First-principles data

Within DFT-PBEsol, In4NAs3 (Amm2) (in the unit cell of In4NP3) (remark: without LO-TO splitting) is found to have an ω_max(Γ) of 487 cm⁻¹. WC-type MoC (+3% equibiaxial strain in (10-10)) was studied in DFT (r2SCAN) (remark: without LO-TO splitting), where its ω_max(Γ) equals 562 cm⁻¹. 2H-WSe2 (P63/mmc) (+3% uniaxial strain along [11-20]) was studied in r2SCAN+D3(BJ) (remark: without LO-TO splitting), where its ω_max(Γ) equals 307 cm⁻¹. In experiments on unstrained WSe2 (P63/mmc), the highest zone-centre phonon is 310 cm⁻¹ (resonant Raman scattering). In2Ga6Se7S (P3m1) (+1% equibiaxial strain in (0001)) was studied in rVV10 (remark: without LO-TO splitting), where its ω_max(Γ) equals 285 cm⁻¹. Within DFT (r2SCAN), Ba3In2As3P (C2) (at a pressure of 4 GPa) (remark: without LO-TO splitting) is found to have an ω_max(Γ) of 326 cm⁻¹. Within DFT-PBEsol, CaPd2AsP3 (Imm2) (+2.4% equibiaxial strain in (001)) (remark: without LO-TO splitting) is found to have an ω_max(Γ) of 485 cm⁻¹. Within DFT (r2SCAN), Ga2Al2P3Sb (C2) (remark: without LO-TO splitting) is found to have an ω_max(Γ) of 434 cm⁻¹. CsAgF5 (C2/m) was studied in PET-MAD-S 1.6 (machine-learned potential) (remark: without LO-TO splitting), where its ω_max(Γ) equals 601 cm⁻¹. Ca2SnO4 (Pbam) (-3% equibiaxial strain in (001)) was studied in HISS (remark: without LO-TO splitting), where its ω_max(Γ) equals 695 cm⁻¹. MgCdZn2Te4 (Amm2) was studied in PET-OMAD-S (machine-learned potential) (remark: without LO-TO splitting), where its ω_max(Γ) equals 262 cm⁻¹. In2Al2As3Sb (Cm) was studied in DFT-PBEsol (remark: without LO-TO splitting), where its ω_max(Γ) equals 345 cm⁻¹. In5SnSb3Te (P1) (ε = -3.6% along [010], all other strain components zero) was studied in DFT-PBEsol (remark: without LO-TO splitting), where its ω_max(Γ) equals 196 cm⁻¹. Within hybrid DFT (HSE06), Mg3ZnSeTe3 (Cm) (remark: without LO-TO splitting) is found to have an ω_max(Γ) of 288 cm⁻¹. InAl2As3 (I-4m2) was studied in DFT-PBEsol (remark: without LO-TO splitting), where its ω_max(Γ) equals 367 cm⁻¹. SrYAl4 (F-43m) (-1% equibiaxial strain in (110)) was studied in PET-OMAD-S (machine-learned potential) (remark: without LO-TO splitting), where its ω_max(Γ) equals 349 cm⁻¹. SnPbGe2Si8 (P1) was studied in DFT-PBEsol (remark: without LO-TO splitting), where its ω_max(Γ) equals 496 cm⁻¹. Within r2SCAN+rVV10, WO2Cl2 (Pmc2_1) (-2% equibiaxial strain in (100)) (remark: without LO-TO splitting) is found to have an ω_max(Γ) of 1039 cm⁻¹. Within vdW-DF, NbCu2 (I4/mmm) (remark: without LO-TO splitting) is found to have an ω_max(Γ) of 203 cm⁻¹. Cu3PTe4 (P-43m) was studied in PET-MAD-S 1.6 (machine-learned potential) (remark: without LO-TO splitting), where its ω_max(Γ) equals 260 cm⁻¹. Within DFT-PBEsol, tetragonal KHF2 (remark: without LO-TO splitting) is found to have an ω_max(Γ) of 1786 cm⁻¹. Measurements on it find a highest zone-centre phonon of 1450 cm⁻¹ (infrared absorption between 90 and 293 K). Within DFT (r2SCAN), Nb2Ta (C2/m) (remark: without LO-TO splitting) is found to have an ω_max(Γ) of 191 cm⁻¹. vacancy-ordered double perovskite Cs2ZrBr6 (Fm-3m) (on the lattice of Rb2ZrBr6) was studied in r2SCAN+D3(BJ) (remark: without LO-TO splitting), where its ω_max(Γ) equals 231 cm⁻¹. Within PET-OMat-S (machine-learned potential), full-Heusler MnCo2Ge (ε_biax = -4.5% in the (001) plane, all other strains zero) (remark: without LO-TO splitting) is found to have an ω_max(Γ) of 316 cm⁻¹. Within DFT-PBEsol, NiAs-type BaO (-1% equibiaxial strain in (11-20)) (remark: without LO-TO splitting) is found to have an ω_max(Γ) of 433 cm⁻¹. Measurements on unstrained BaO (Fm-3m) find a highest zone-centre phonon of 146 cm⁻¹ (infrared TO mode). Si2N2O (Cmc21) (-3% biaxial strain in the (010) plane) was studied in DFT-PBEsol (remark: without LO-TO splitting), where its ω_max(Γ) equals 1084 cm⁻¹. Within DFT-PBEsol, SrAg2PbCl6 (R-3) (at 3 GPa) (remark: without LO-TO splitting) is found to have an ω_max(Γ) of 249 cm⁻¹. PtPdSe4 (C2/m) (+1.5% equibiaxial strain in (100)) was studied in rVV10 (remark: without LO-TO splitting), where its ω_max(Γ) equals 205 cm⁻¹. RbYIn2Br6 (R3) was studied in SevenNet-0 (machine-learned potential) (remark: without LO-TO splitting), where its ω_max(Γ) equals 156 cm⁻¹. Within PET-OMat-S (machine-learned potential), RhPSe (P2_13) (at a pressure of 10 GPa) (remark: without LO-TO splitting) is found to have an ω_max(Γ) of 419 cm⁻¹. Within DFT (LDA), InAlB2P4 (Pmm2) (at a pressure of 2.5 GPa) (remark: without LO-TO splitting) is found to have an ω_max(Γ) of 673 cm⁻¹. SbF3 (Cmcm) was studied in rVV10 (remark: doubtful: it relaxed to a cell whose proportions differ from the given one's by over 8%; without LO-TO splitting), where its ω_max(Γ) equals 407 cm⁻¹. PbHg3TeSe3 (Cm) was studied in DFT (r2SCAN) (remark: without LO-TO splitting), where its ω_max(Γ) equals 183 cm⁻¹.